When SrCaO2 (space group R-3m, rhombohedral) (1 + 1 superlattice) is calculated with MACE-MPA-0+D3(BJ) (machine-learned potential), the atomic volume is 15.4 Å³ per atom.

We ran DFT (LDA) on NbMnFe (space group Imma) and found that its DOS near E_F (about ±0.4 eV) is 1.427 states/eV per atom.

When Mg2Cd4S4TeSe (space group Cm) is calculated with DFT-r2SCAN, the formation energy is -0.97 eV/atom.

When CaCoRuSiGe (space group P4mm, tetragonal) (2 + 2 superlattice) is calculated with DFT-r2SCAN, the DOS near E_F (about ±0.4 eV) is 0.596 states/eV per atom.

We ran DFT-r2SCAN on MnFeCo2Si2 (space group P21/c, monoclinic) (2 + 2 superlattice) and found that its magnetization M is 1.11 Bohr magnetons per atom.

We ran r2SCAN+rVV10 on LaRuIrAsSi (space group P4mm, tetragonal) (1 + 1 superlattice) and found that its spectral reflectance at 589 nm is 42.23 %, its RI at 589 nm is 3.345, its optical constant k at λ = 589 nm is 2.069, its RI at 193 nm is 2.053 and its optical constant k at λ = 193 nm is 2.014.

We ran DFT-PBEsol on A15 triniobium tin (space group Pm-3n, cubic) and found that its formation energy is -0.22 eV/atom. As measured, NbSn0.3333 (alloy, Pm-3n) has a formation enthalpy of -21.59 kJ/mol (298 K, Knudsen effusion mass spectrometry at high temperature).

When CsNaZn2AsP (space group Pm, monoclinic) (2 + 2 superlattice) is calculated with r2SCAN0, the calculated energy band gap is 1.75 eV.

When a sheet of GeSb2Se4 is calculated with r2SCAN+rVV10 (remark: doubtful), the conduction band minimum below the vacuum level is 5.48 eV.

We ran DFT-PBEsol on YAuO2 (space group P63/mmc) and found that its formation energy is -2.31 eV/atom.

When WC-type molybdenum phosphide is calculated with OFR2 (remark: doubtful: it includes the strain energy of another functional's geometry), the formation energy is -0.68 eV/atom.

When Pt2Mg3Ag3 (space group R-3m, rhombohedral) (1 + 1 superlattice) is calculated with TM, the calculated energy band gap is 0.00 eV.